Computed values

Calculations on a (11-24)-oriented hexagonal manganese antimonide surface with DFT-r2SCAN yield a surface energy of 0.72 J/m^2.

With r2SCAN+rVV10, we obtain for ZnRuF7 in C2/c a density ρ of 4.15 g/cm^3, an energy relative to competing phases of 23 meV per atom and an E_coh per atom of 3.76 eV atom⁻¹.

Calculations on GeS4 in P21 with r2SCAN+rVV10 yield a V/N of 24.6 Å^3/atom.

Calculations on SrCrSnAs2 in C2/m with DFT-r2SCAN yield a V/N of 25.4 Å^3/atom.

Calculations on Cu2Be2GeO5 in P1 with DFT-r2SCAN yield a V/N of 9.4 Å^3/atom.

In the lab, NbFe2 (C14 Laves (MgZn2 type), P63/mmc) shows a formation enthalpy of -0.141 eV/atom (drop solution calorimetry). With r2SCAN+rVV10, we obtain for NbFe2 in Fd-3m a formation energy from the elements of -0.02 eV atom⁻¹.

Calculations on KV3Si6O17 in Cc with r2SCAN+U+rVV10 yield a largest local moment of 1.57 Bohr magnetons, a μ0M of 0.00 T and an energetic preference for ferromagnetism over the lowest-lying alternative ordering of -13 meV per magnetic atom.

Calculations on a (110)-oriented Cu2Mn3Se4 surface in P-43m with DFT-r2SCAN (remark: perhaps lowered by a distortion) yield a surface energy of 0.48 J/m^2.

With DFT-r2SCAN, we obtain for Sr4RuO6 in R-3c a V/N of 14.8 Å^3/atom.

With DFT-r2SCAN, we obtain for a (30-31)-oriented ScFeGe surface in P-62m a surface energy of 1.73 J/m^2.

Calculations on ZnRh2SnO6 in C2/m with r2SCAN+rVV10 yield a density ρ of 6.75 g/cm^3, an energy relative to competing phases of 93 meV per atom and an E_coh per atom of 4.71 eV atom⁻¹.

With DFT-r2SCAN, we obtain for ordered Ga1.5Al0.5O3 in R3 a density ρ of 5.90 g/cm^3, an energy relative to competing phases of 19 meV per atom and an E_coh per atom of 5.29 eV atom⁻¹.

Calculations on a (051)-oriented TaW4C5 surface in Amm2 with DFT-r2SCAN yield a surface energy of 3.61 J/m^2.

Calculations on BiCuVO6 in P-1 with r2SCAN+rVV10 yield a formation energy from the elements of -1.54 eV atom⁻¹.

Calculations on Ca2In5Bi in Pbam with DFT-r2SCAN yield a formation energy from the elements of -0.43 eV atom⁻¹.

With r2SCAN+rVV10, we obtain for La2SnSb in Cmcm a V/N of 33.5 Å^3/atom.